Simulation summary

Experimentally, LiF (NaCl structure, Fm-3m) at ambient pressure has a band gap of 13.6 eV.
Task: estimate the PBE0@PBE result for lithium fluoride (LiF) (#225) (at 5 GPa).
Answer: calculated minimum direct band gap 13.05 eV

Task: estimate the r²SCAN result for a nanosheet of ReMo₂S₅Se (remark: doubtful).
Answer: DOS within ~0.2 eV of E_F 0.348 states/eV per atom

Task: estimate the PET-OMat-S (machine-learned potential) result for ordered In₀.₅Ga₀.₅Sb (#156) (remark: without LO-TO splitting).
Answer: highest Γ-point phonon frequency 189 cm⁻¹

Q: What does RPBE give for FeCrB₂ (#26)?
A: The magnetization M is 0.60 μB/atom.

Task: estimate the GGA-PBE result for NiPt₂IrSi₄ (#6) (remark: doubtful: it includes the strain energy of another functional's geometry).
Answer: enthalpy of formation -0.65 eV/atom

Task: estimate the GGA-PBE result for IrCaBa₂O₆ (#225) (uniaxial strain ∥ [001]: +0.8%) (remark: not the ground state; doubtful).
Answer: DOS within ~0.2 eV of E_F 0.177 states/eV per atom, spin polarization ratio near the Fermi energy 26.28 %, largest local magnetic moment (spin contribution) 1.130 μ_B and strain-induced change in total energy 0.487 meV atom⁻¹

Task: estimate the GGA-PBEsol result for ZrHfSrBaO₆ (#216).
Answer: calculated minimum direct band gap 3.398 eV

Experiment gives NbO2 (I41/a) a volume of 11.72 Å³/atom (diffraction).
Task: estimate the GGA-PBEsol result for niobium dioxide (NbO₂) (#141).
Answer: volume per atom 11.6 Å³ per atom

Task: estimate the PBE+U result for ZrCo₂PbO₆ (#123) (using the BaCo₂ZrO₆ cell parameters) (remark: doubtful).
Answer: DOS within ~0.2 eV of E_F 0.122 states/eV per atom, spin polarization ratio near the Fermi energy 97.71 % and largest local magnetic moment (spin contribution) 1.999 μ_B

In experiments on PVO4 (Cmcm), a = 5.232, b = 7.774, c = 6.285 Å (diffraction, on the paper's own axes).
Task: estimate the r²SCAN result for CrVO4-type PVO4 (Cmcm) (-2.25% biaxial strain in the (001) plane).
Answer: length of lattice vector a 5.107 Å, lattice constant b 7.615 Å, length of lattice vector c 6.470 Å, theoretical density 3.852 g/cc, average distance from each atom to its closest neighbor 1.594 Å and smallest first-neighbour distance of oxygen 1.514 Å

Task: estimate the DFT-LDA result for PtCoFe₂B₂ (#42) (remark: doubtful).
Answer: DOS within ~0.2 eV of E_F 1.036 states/eV per atom and spin polarization ratio near the Fermi energy -40.58 %

Q: What does rigid-ion Morse (force field) give for Ti₂ZrBa₃O₉ (#25) (uniaxial strain ∥ [001]: -2%) (remark: doubtful)?
A: The strain-induced change in total energy is 4.100 meV atom⁻¹ and the uniaxial stress (+ tensile, − compressive) is -4.974 GPa.